Computed values

With DFT-HSE06, we obtain for GeC in P-6m2 (-1% biaxial strain in the (0001) plane) a theoretical energy gap of 1.20 eV.
With HISS, we obtain for MgCd4Se5 in No. 160 (-2.4% biaxial strain in the (0001) plane) a theoretical energy gap of 2.12 eV.
With rSCAN, we obtain for 2H-GaCuO2 in No. 194 a theoretical energy gap of 1.24 eV. In experiments on GaCuO2 (Pna21), the band gap is 1.47 eV (powder, diffuse reflectance absorption edge).
With AM05, we obtain for rutile GeO2 (+1.8% shear strain between [001] and [100]) a theoretical energy gap of 0.91 eV. Measurements on unstrained GeO2 (rutile, P42/mnm) find an optical gap of 5.35 eV (direct-allowed transition).